formula; space group; case; theory; remark; result; experiment
VSCl; C2/m; sheet, 1 layer; r²SCAN; -; valence band maximum below the vacuum level 5.9 eV; -
trigonal AsTe; P-3m1; sulfur atom occupying an arsenic lattice site (SAs) (site 1 of 3), site fraction 1/24; rVV10; -; "unit cell dimension a 4.096 Å; length of lattice vector c 23.51 Å; ⟨d⟩ from the doped site to its 6 NNs 3.264 Å; change in cell volume per atom 0.793 %"; -
(100) tetragonal Hf4TiN5 surface; I4/m; 14.1 Å thin film; MS1; -; N(E) within ~0.2 eV of EF 0.376 states/eV per atom; -
RbTlS; C2/m; neutral Tl vacancy, 36-atom cell; HSE; -; "theoretical max. energy gap near EF 1.901 eV; theoretical ε(lowest unoccupied) − ε(highest occupied) 0.047 eV; total spin magnetic moment of the cell 1 μB; maximum site-projected spin moment 0.118 μB"; -
In2HfO5; -; film, in (001) orientation,, film thickness ~11 Å, plane indexed on the ordered lattice, V replacing the outermost In atoms; GGA-PBEsol; -; theoretical band-gap energy 0.0 eV; -
(100) tetragonal CuIn2AsSe2 surface; I-4m2; 8.4 Å thin film; r²SCAN; -; valence band maximum below the vacuum level 4.8 eV; -
SrI2; R-3m; -; r2SCAN+D4; -; atomic volume 47 Å³ per atom; SrI2 (Pbca): volume 41.45 Å³/atom (diffraction)
(10-10) hexagonal BaCu2Al surface; P63/mmc; 11.1 Å thin film; HSE; doubtful; N(E) within ~0.2 eV of EF 0.355 states/eV per atom; -
(001) scheelite-type BaMoO4 surface; -; 9.5 Å thin film; GW (G₀W₀@r2SCAN); -; theoretical smallest valence-to-conduction band gap at the same k-point 7.118 eV; bulk BaMoO4 (I41/a): band gap 4.43 eV (Urbach fit of absorption edge)
rhombohedral Ni2AuSn4; R-3m; vanadium atom occupying a tin lattice site (10-fold site), site fraction 1/16; r²SCAN; -; "N(E) within ~0.4 eV of EF 0.397 states/eV per atom; spin polarization ratio near the Fermi energy 12.32 %; total spin magnetic moment of the cell 1.927 μB; maximum site-projected spin moment 1.980 μB"; -
(001) monoclinic Cu2ZrS3 surface; C2/m; 12.8 Å thin film; r²SCAN; -; E_vac − E_CBM 4.2 eV; -
CaZn3Ga; I4mm; Pb substituting for Ga, 1 in 5; PET-OMAD-S (machine-learned potential); -; ΔE_sub 0.5 eV; -
tetragonal FeNi14Si; P4/mmm; neutral nickel monovacancy (VNi) (site 1 of 5), calculated in a cell of 32 atoms; r²SCAN; -; "mean outward relaxation of the nearest neighbours around the defect -0.022 Å; largest host-atom relaxation distance 0.026 Å"; -
tetragonal CaZn2AlSi; I-4m2; -; r²SCAN; -; "unit cell dimension a 4.019 Å; length of lattice vector c 11.22 Å; ρ_calc 4.140 g/cm³; average nearest-neighbor distance ⟨dNN⟩ 2.620 Å; separation of the closest pair of atoms 2.444 Å"; -
hexagonal NbS2; P-6m2; phosphorus atom occupying a sulfur lattice site (PS) (site 3 of 4), site fraction 1/24; rVV10; -; ΔE_sub 1.8 eV; -
Ru2Ni3Cu2; R-3m; -; GGA-PBEsol; -; "N(E) within ~0.4 eV of EF 1.203 states/eV per atom; spin polarization ratio near the Fermi energy -36.00 %; maximum site-projected spin moment 0.674 μB"; -
monoclinic CdHgSSe; Cm; neutral sulfur monovacancy (VS) (site 4 of 4), calculated in a cell of 32 atoms; GGA-PBEsol; -; "theoretical max. energy gap near EF 0.515 eV; theoretical ε(lowest unoccupied) − ε(highest occupied) 0.515 eV"; -
(0001) hexagonal Sr3IrN3 surface; P63/m; 10.5 Å thin film; r²SCAN; -; valence band maximum below the vacuum level 2.8 eV; -
trigonal Mo3VSe3Te5; P3m1; neutral selenium monovacancy (v_Se) (site 1 of 3), calculated in a cell of 36 atoms; HSE; -; "N(E) within ~0.4 eV of EF 0.044 states/eV per atom; spin polarization ratio near the Fermi energy 59.05 %; total spin magnetic moment of the cell 5 μB; maximum site-projected spin moment 2.035 μB"; -
Ir2AgPt3Ni2Al8; Amm2; -; GGA-PBEsol; -; E_f -0.7 eV/atom; -
(010) orthorhombic Al5PAsSb3 surface; Imm2; 6.3 Å thin film; GGA-PBEsol; -; surface energy σ 0.7 J/m^2; -
monoclinic V2Se3SH2; Pm; -; HSE12; -; theoretical band-gap energy 1.6 eV; -
hexagonal Mg6In2Ga; P-62m; neutral gallium self-interstitial (Ga_i), 27-atom simulation cell, with respect to the elemental phases; optPBE-vdW; doubtful: it includes the strain energy of another functional's geometry; defect formation enthalpy ΔHf 1.5 eV; -
Ta3In; Pm-3n; -; GGA-PBEsol; -; "N(E) within ~0.4 eV of EF 1.208 states/eV per atom; elastic stiffness c11 296.4 GPa; elastic stiffness c12 127.1 GPa; elastic stiffness c44 -4.49 GPa; highest zone-center phonon frequency of the computed cell 206.3 cm^-1"; -
tetragonal Mg2RuPt9; P4/mmm; neutral platinum monovacancy (VPt) (site 3 of 4), calculated in a cell of 24 atoms; r²SCAN; -; "mean outward relaxation of the nearest neighbours around the defect -0.008 Å; largest host-atom relaxation distance 0.044 Å"; -
(110) cubic Ti2FeIr surface; Fm-3m; 8.5 Å thin film; r²SCAN; doubtful; electron work function 4.4 eV; -
chalcopyrite ZnGeAs2; -; gallium atom occupying a germanium lattice site (GaGe), site fraction 1/10; PET-MAD-S 1.6 (machine-learned potential); -; ΔE_sub -0.5 eV; -
AlB2-type CrB2; P6/mmm; -; TM; -; "N(E) within ~0.2 eV of EF 0.657 states/eV per atom; mean Fermi velocity ⟨vF⟩ 3.186 10⁵ m/s; spin polarization ratio near the Fermi energy 47.71 %; maximum site-projected spin moment 1.404 μB"; ordered moment 0.5 μB (for Cr, in a cycloidal order, by neutron scattering, on a very thin sample)
tetragonal rutile VO2; -; -; DFT-LDA; -; magnetic moment per atom 0.3 Bohr magnetons per atom; -
(001) orthorhombic NbPtAu surface; Cmcm; 11.6 Å thin film; GGA-PBEsol; -; electron work function 4.9 eV; -
tetragonal MgTiPdIn; P4mm; cobalt atom occupying a palladium lattice site (CoPd), 25% Co substitution; optB88-vdW; -; N(E) within ~0.4 eV of EF 0.716 states/eV per atom; -
hexagonal YCu2Zn3; P6/mmm; titanium atom occupying an yttrium lattice site (TiY), site fraction 1/6; GGA-PBEsol; -; N(E) within ~0.4 eV of EF 0.470 states/eV per atom; -